Formula; Space group; Case; Functional; Remark; Result; measured
Cu2O(100) with bridging OH at an areal density of 5.6/nm², standing in for copper's native oxide; -; "reaction O-H* + HfCl4 → O-HfCl3* + HCl at a full inhibitor layer of acetic acid (bound by AcOH + OH* → C2H3O2* + H2O; 5.6 per nm²), less one molecule per cell,, 1.43 nm² of surface per supercell"; r2SCAN+rVV10; "not checked against measurements; an unconfirmed saddle"; "E_TS relative to the separated reactants -0.49 eV; activation energy E_a referenced to the adsorbed state 1.37 eV; shift of the transition-state energy by the inhibitor, inhibited less uninhibited surface, each at its best site 0.43 eV"; -
Ru(CH3)Cl3/Ru(0001); -; -; rev-vdW-DF2; -; longest Ru-Cl bond length in the adsorbate 2.56 angstrom; -
TiN(111), with a full layer of NH in the places of the next N versus amorphous HfO2 with 6.7 OH per nm²; -; "initial uptake of tetrakis(dimethylamido)hafnium after the inhibitor (dimethylamino)trimethylsilane (100 Pa; a full layer wherever it stays), under 10 Pa of precursor"; transition-state theory on rev-vdW-DF2//r2SCAN+rVV10 (no better than guessing on published processes); "this method missed its lab check on sticking probabilities; first steps on ideal surfaces, not a film's selectivity; one patch of a glass that a learned potential made; the limits are for a further step that takes 1 s or no time; this approach missed its lab check on selectivity; uptake on HfO2 is rough"; "lower limit of log10 of the uptake rate on NH-covered TiN over that on HfO2 (150 °C) -3.1; lower limit of log10 of the uptake rate on NH-covered TiN over that on HfO2 (250 °C) -2.0; upper limit of log10 of the uptake rate on NH-covered TiN over that on HfO2 (150 °C) 9.9; upper limit of log10 of the uptake rate on NH-covered TiN over that on HfO2 (250 °C) 8.3"; -
free-standing ZrO2 slab (parent phase: polar orthorhombic Pca21, orientation: (110), cation layers: 8); -; polar axis [001], Cl-substituted surfaces, 1 O per 37 Å² on each face exchanged for 2 Cl apiece; PBEsol on r2SCAN+rVV10 geometries; not checked against measurements; "surface energy per unit area (mean of both faces, relative to the crystal and free HCl and H2O at 0 K) 0.5 J/m²; total energy referenced to the monoclinic (P21/c) bulk crystal and isolated HCl and H2O at T = 0 K 193.8 meV per cation; E(parent bulk) − E(monoclinic P21/c bulk) 52.3 meV per cation; reaction energy relative to the bare film per O replaced by 2 Cl, consuming HCl and releasing H2O (negative if favorable) -2.409 eV; size of the vacuum-level shift from one face to the other 0.00 eV"; -
layer of atomic H on the Cu(111) surface; -; H coverage of 9.9 atoms/nm²; BEEF-vdW on rescaled rev-vdW-DF2 geometries; the same calculation in rev-vdW-DF2 missed its lab check on pure metals; mean adsorption energy per H atom (H taken from gaseous ½ H2, negative if exothermic) 0.00 eV; -
amorphous Si3N4 with 4.3×10¹⁴ cm⁻² NH2 and 4.3×10¹⁴ cm⁻² NH; -; trihydrido(trimethylamine)aluminium adsorbed, A = 1.16 nm², P = 10 Pa; transition-state theory on rev-vdW-DF2//r2SCAN+rVV10; "not checked against measurements; one patch of a glass that a learned potential made; the slab has a lower form"; log10 of the equilibrium fractional coverage by the intact molecule at 250 °C, ignoring reactions -4.6; -
intermediate of the gas-phase ligand exchange Ni(EtCp)2 + AlH3 → NiH(EtCp) + AlH2(EtCp); -; spin multiplicity 3, containing both old and new bonds; ωB97X-D3(BJ); -; "Al–C separation for the bond created by the reaction 2.12 angstrom; Mayer bond index of the Al-C bond that the reaction creates 0.75"; -
clean RuAl(110); -; "surface Ru atom (bonded to 6 Al and 4 Ru, and to Cl of the adsorbate; 0.1 Å above the adsorbate-free surface's top heavy atom; one of 2 alike) beside reacted AlMeCl2 (split into CH3AlCl (on Ru) and Cl (on Al and Ru)), surface concentration Γ = 1.00 nm⁻²"; RPBE ΔSCF on r2SCAN+rVV10 geometries; "its lab check passed, but had no case like this; its calibration, in a metal, may not carry over; other products may be lower"; Ru 3d5/2 XPS peak position on a Fermi-referenced binding-energy scale calibrated with one measured line 278.66 eV; -
amorphous In-Ga-Zn oxide (In:Ga:Zn = 3:1:2); -; "O atom (bonded to 2 In and 1 Ga; 3.28 Å from the defect) at interstitial H (charge +1; as a hydroxyl; nearest metals Zn at 2.5 Å, In at 2.5 Å, Zn at 2.7 Å, In at 2.8 Å and Ga at 3.5 Å)"; HSE06 on r2SCAN geometries; "such values missed their lab check; a learned potential made the glass; includes a lasting rearrangement of the glass"; NQCC C_Q for ¹⁷O 5.77 MHz; -
bare (100)-oriented silicon surface with asymmetric dimers in a primitive (2×2) pattern; -; Mg atom (bonded to 4 C, and to 2 Si of the surface) of intact adsorbed MgCp2, surface concentration Γ = 0.85 nm⁻²; r2SCAN ΔSCF on r2SCAN+rVV10 geometries; "its lab check passed, but had no case like this; partly dissociated, with a bond stretched by over 18%; its calibration, in a metal, may not carry over"; Mg 2p3/2 core-electron binding energy (CEBE) from the adsorbate-free substrate's vacuum level on a scale anchored to one measured line 56.13 eV; -
reaction SiH3(NH2)(g) → SiH2(NH2)(g) + H(g); -; -; CCSD(T)//ωB97X-D3(BJ); not checked against measurements; bond dissociation energy D_0 3.86 eV; -
HfO2 (hafnium dioxide); Pca2_1, orthorhombic; P_{i}; r2SCAN with HSE06 band edges; "a lower state may be missing; an unsure finite-size correction; the host's gap may be too narrow"; "transition level (5+/3+) above E_v 2.33 eV; transition level (5+/3+) below E_c 3.76 eV"; -
antipolar orthorhombic (Pbca) ZrO2 with Ge on 3.12% of the cation sites; -; stress-free, one quasi-random Zr31GeO64 cell; r2SCAN+rVV10; -; volume/cation 33.46 Å3; -
cyclo[CH2CH2CHCHCH] adsorbed on Ir(211); -; -; optB88-vdW//rev-vdW-DF2; the same calculation in rev-vdW-DF2 missed its lab check; energy of formation from CH4(g) and H2(g) 2.76 eV; -
a-SiO2 terminated by OH at an areal density of 4.1 nm⁻²; -; band of the antisymmetric deformation of SiH3 bonded to O (2 modes per cell) at the reacting site before the step O-H* + O-SiH3* → (O)2SiH2* + H2 (earlier: SiH3(NiPr2) binds at O-H and loses NiPr2 as HNiPr2), computational cell 1.5 nm² in area; r2SCAN+rVV10; "not checked against measurements; one small patch, and a learned potential made the glass"; IR intensity per cell with the field normal to the surface 12 km/mol; -
In-Ga-O in the amorphous phase (In:Ga at. ratio 3:1); -; O atom (bonded to 1 In and 2 Ga at 1.86 to 2.14 Å), defect-free quenched configuration #3; r²SCAN; "such values missed their lab check; a learned potential made the glass"; "NQCC C_Q for ¹⁷O 4.89 MHz; EFG asymmetry parameter η 0.32"; -
MnP-type nickel monosilicide; -; -; r²SCAN; -; "unit-cell edge length a 5.111 angstrom; lattice parameter b 3.3447 angstrom; unit-cell edge length c 5.5689 angstrom"; a = 5.186, b = 3.331, c = 5.625 Å (powder X-ray diffraction, on the paper's own axes)
layered hexagonal GaN doped with 8.33 cat% B, held flat; -; epitaxially strained to the (0001) plane of the wurtzite phase at -2% biaxial strain, single Ga44B4N48 SQS; LDA; not checked against measurements; "cell parameter a 3.039 angstrom; unit-cell edge c 5.651 angstrom"; -
CoSi2 (cobalt disilicide); Fm-3m, cubic; self-supporting film (orientation (111), thickness 0.61 nm), 6-atomic-layer slab, both surfaces Si-terminated, unrelaxed spacing of 0.77 Å to the subsurface Co layer, ordered Cl adlayer (8.2 atoms/nm²) on the top surface, T = 300 K, transport along [1-21]; PBEsol on rescaled r2SCAN geometries; not checked against measurements; "ballistic conductance per unit width at E − E_F = -0.2 eV 5.43 G₀/nm; ballistic conductance per unit width at E − E_F = -0.1 eV 4.87 G₀/nm; ballistic conductance per unit width at E − E_F = +0.1 eV 3.64 G₀/nm; ballistic conductance per unit width at E − E_F = +0.2 eV 3.46 G₀/nm"; -
Zn-Hf co-doped wurtzite GaN with 25% Zn and 25% Hf on the cation sites; -; cell and ions relaxed to zero stress, single Ga24Zn12Hf12N48 SQS cell; LDA; not checked against measurements; "cell parameter a 3.273 angstrom; unit-cell edge c 5.160 angstrom"; -
gas-phase dissociation GeCl3(OEt)⁺ → GeCl2(OEt) + Cl⁺; -; -; ωB97M-V//ωB97X-D3(BJ); "not checked against measurements; the ion is at best metastable"; reaction energy for dissociation at 0 K 6.80 eV; -
AlN(10-10) surface terminated by one NH2 per top-layer Al and one H per top-layer N; -; reaction N-H* + HfCl4 → N-HfCl3* + HCl (first ligand exchange), slab model with a 0.93 nm² lateral cell; r2SCAN+rVV10; -; ΔZPE_ads before reaction 0.06 eV; -
the gas-phase reaction [Mg(SiH3)2]2 → 2 Mg(SiH3)2; -; -; ωB97M(2)//PBE0-D3(BJ); not checked against measurements; enthalpy change of dissociation at 298 K 87.5 kJ mol⁻¹; -
P21/c monoclinic phase of Hf0.5Zr0.5O2 with Ga dopants on 3.12% of cation sites and Ta co-dopants on 3.12%; -; cell and ions relaxed to zero stress, single Hf15Zr15GaTaO64 SQS cell; r²SCAN; not checked against measurements; total energy difference with respect to the polar Pca2_1 polymorph -54.9 meV per formula unit; -